SrEu<sub>2</sub>Ag<sub>6</sub>Si<sub>6</sub> (space group #69) was studied in TASK, where its magnetic moment equals 0.91 μ_B/atom.
Within r2SCAN, the CaNbRh<sub>2</sub>(110) surface (space group #123) (8.9-Å-thick slab) is found to have a surface energy σ of 1.37 J m⁻².
A thin film exposing the (100) face of VZnGa<sub>2</sub> (≈9 Å thick, V → Nb substitution at the outermost V sites) was studied in HSE06 (remark: doubtful), where its vacuum work function equals 4.41 eV.
SrCu<sub>2</sub>Se<sub>2</sub> (space group #164) was studied in r2SCAN, where its mean atomic volume equals 21.0 Å3/atom.
Within PBEsol, Va<sub>Nb</sub><sup>×</sup> (site 1 of 3) in ordered Ta<sub>0.375</sub>Nb<sub>0.625</sub>P (space group #1) (32-atom supercell, referenced to the pure elements) is found to have a formation energy E<sub>f</sub> of 4.90 eV.
the MoMn<sub>2</sub>Al(110) surface (space group #225) (4.1-Å-thick slab) was studied in r2SCAN (remark: doubtful), where its surface energy σ equals 1.94 J m⁻².
Within PBEsol, LiRaFeF6 (space group P312) is found to have a bulk elastic modulus of 48 GPa.
Pd<sub>Cu</sub><sup>×</sup> in Pd<sub>2</sub>CuIn (space group #139) (32-atom supercell) was studied in r2SCAN, where its DOS near E<sub>F</sub> (about ±0.4 eV) equals 0.262 states/eV per atom.
Va<sub>Zr</sub><sup>×</sup> in ordered Hf<sub>0.5</sub>Zr<sub>0.5</sub>Ir<sub>2</sub>Zn (space group #123) (32-atom supercell) was studied in r2SCAN+SOC, where its DOS near E<sub>F</sub> (about ±0.4 eV) equals 0.314 states/eV per atom.
Va<sub>Ru</sub><sup>×</sup> (next to 4 Al and 4 Ti) in Ti<sub>2</sub>TaRu<sub>6</sub>Al<sub>3</sub> (space group #164) (36-atom supercell, referenced to the pure elements) was studied in AM05 (remark: doubtful: it includes the strain energy of another functional's geometry), where its formation energy E<sub>f</sub> equals 2.71 eV.
Within r2SCAN, Zn<sub>In</sub> in ordered In<sub>0.25</sub>Ga<sub>0.75</sub>P (space group #38) (1 of 4 replaced) is found to have a substitution energy of 0.49 eV.
Cl substituting for B in YRh3B2 (space group P6/mmm) (1 in 12) was studied in HSE06 (remark: doubtful: the cell isn't fully relaxed), where its substitution energy equals 1.89 eV.
Within MACE-MPA-0 (machine-learned potential), ordered RbAl<sub>0.25</sub>In<sub>0.75</sub>BiH (space group #156) is found to have a mean atomic volume of 31.3 Å3/atom.
Ti<sub>8</sub>FeCo<sub>3</sub>In<sub>4</sub> (space group #1) was studied in BEEF-vdW, where its DOS near E<sub>F</sub> (about ±0.4 eV) equals 0.910 states/eV per atom.
Within mBEEF, Sr<sub>3</sub>SeTe<sub>2</sub> (space group #71) (remark: doubtful) is found to have an electron effective mass m* of 0.40 m_0.
the Ni<sub>2</sub>AuAgSn<sub>4</sub>(010) surface (space group #12) (4.1-Å-thick slab) was studied in r2SCAN (remark: doubtful), where its DOS near E<sub>F</sub> (about ±0.2 eV) equals 0.517 states/eV per atom.
the CuIn<sub>2</sub>AsSe<sub>2</sub>(100) surface (space group #119) (8.4-Å-thick slab) was studied in r2SCAN, where its surface energy σ equals 0.48 J m⁻².
the Zr<sub>3</sub>MoC<sub>2</sub>N<sub>2</sub>(010) surface (space group #8) (8.0-Å-thick slab) was studied in HSE06, where its calculated electronic band gap equals 0.00 eV.
the SrIrNiSb<sub>2</sub>(100) surface (space group #129) (9.1-Å-thick slab) was studied in r2SCAN, where its DOS near E<sub>F</sub> (about ±0.2 eV) equals 0.688 states/eV per atom.
Within r2SCAN, Nb<sub>Cu</sub> in chalcopyrite CuAlTe<sub>2</sub> (1 of 8 replaced) (remark: doubtful) is found to have a substitution energy of 2.79 eV.
Within HSE06, Ge<sub>C</sub> (next to 6 Cr) in TaCrGaC (space group #164) (1 of 8 replaced) is found to have a spin polarization ratio near the Fermi energy of 21.04 %, a cell spin magnetic moment of 24.35 μ_B and a highest spin magnetic moment among all atomic sites of 3.028 μ_B.
Zn<sub>Al</sub> (next to 6 Ni) in Pt<sub>2</sub>Ni<sub>2</sub>Cu<sub>2</sub>Al<sub>9</sub> (space group #164) (1 of 27 replaced) was studied in GAM, where its DOS near E<sub>F</sub> (about ±0.4 eV) equals 0.242 states/eV per atom.
Within r2SCAN, P<sub>N</sub> (next to 5 Ti and 1 V) in Ti<sub>5</sub>VC<sub>3</sub>N<sub>3</sub> (space group #6) (1 of 6 replaced) is found to have a lattice parameter along the a axis of 4.347 angstrom, a b-axis length of 4.321 angstrom, a cell length c of 6.820 angstrom, an average distance from the impurity site to the 6 nearest atoms of 2.315 angstrom and a relative change in volume per atom of 5.338 %.
Within PBEsol, the (11-20) surface of Hf2Ta2CN3 (space group P-3m1) (6.1 Å film) is found to have a calculated electronic band gap of 0.00 eV.
A neutral Br interstitial in LiBrF4 (space group I-4) (48-atom cell) was studied in LDA (remark: doubtful), where its calculated largest energy gap near the Fermi level equals 0.895 eV.
TiVMo2N4 (space group P-6m2) was studied in WC, where its DOS near E<sub>F</sub> (about ±0.2 eV) equals 0.412 states/eV per atom.
Ti<sub>4</sub>CuNi<sub>7</sub>Al<sub>4</sub> (space group #215) was studied in PBEsol, where its formation energy per atom equals -0.60 eV atom⁻¹.
the Co(0001) surface (space group #191) (11.2-Å-thick slab) was studied in HSE06 (remark: doubtful: the run may have ended in a false, metastable or unconverged electronic or spin state), where its vacuum work function equals 5.05 eV. Experimentally, Co (hcp, P63/mmc) has a work function of 5.1 eV ((0001) face, 300 K, photoemission).
the HgZn<sub>2</sub>SSe<sub>2</sub>(010) surface (space group #44) (8.1-Å-thick slab) was studied in HSE06, where its IP equals 5.92 eV.
Within MACE-MPA-0 (machine-learned potential), P<sub>C</sub> (next to 6 Ta) in Zr<sub>2</sub>Ta<sub>2</sub>MoC<sub>5</sub> (space group #12) (1 of 15 replaced) is found to have a substitution energy of 0.89 eV.
Within HISS, KNaMoO2F4 (space group P4/nmm) is found to have a calculated lowest direct bandgap of 4.292 eV.
In<sub>Zr</sub> in ZrTe (space group #187) (1 of 18 replaced) was studied in PBEsol, where its substitution energy equals 2.97 eV.